First-principles data

When D019 Fe3Sn (P63/mmc) is calculated with HISS, the total magnetic moment per atom is 2.2 Bohr magnetons per atom. Measurements on Fe3Sn (P63/mmc) find a net moment of 1.7 μB/atom (at 2 K, by SQUID magnetometry, on a single crystal).
We ran DFT (r2SCAN) on V₆GeSn₅ (P3m1, no. 156) (remark: doubtful) and found that its total magnetic moment per atom is 0.1 Bohr magnetons per atom.
We ran DSH on Ca2MnO3 (Immm) and found that its total magnetic moment per atom is 0.0 Bohr magnetons per atom.
When AlB2-type CrB₂ is calculated with hybrid DFT (HSE06), the total magnetic moment per atom is 0.8 Bohr magnetons per atom.
We ran DFT-PBEsol on AgCoZnGa (F-43m, no. 216) and found that its total magnetic moment per atom is 0.1 Bohr magnetons per atom.
When Sr₂Cr₃As₂O₂ (I-4m2, no. 119) (-1% isotropic strain within the (001) plane) is calculated with DFT (LDA), the total magnetic moment per atom is 0.4 Bohr magnetons per atom.
We ran EV93 on NiZrF₆ (R-3, no. 148) and found that its total magnetic moment per atom is 0.2 Bohr magnetons per atom.
We ran AM05 on Co6In2CN (Fm-3m) and found that its total magnetic moment per atom is 0.4 Bohr magnetons per atom.
We ran OFR2 on Fe6ZnGe (P4/mmm) (-1.6% biaxial strain in the (001) plane) and found that its total magnetic moment per atom is 1.8 Bohr magnetons per atom.
When RuNO₂F₆ (Cmmm, no. 65) is calculated with r²SCAN+rVV10, the total magnetic moment per atom is 0.3 Bohr magnetons per atom.
We ran hybrid DFT (HSE06) on Pd2Ni (I4/mmm) (+1% uniaxial strain along [001]) and found that its total magnetic moment per atom is 0.6 Bohr magnetons per atom.
When Co4Al2InGe (Pmmm) is calculated with DFT-PBEsol, the total magnetic moment per atom is 0.2 Bohr magnetons per atom.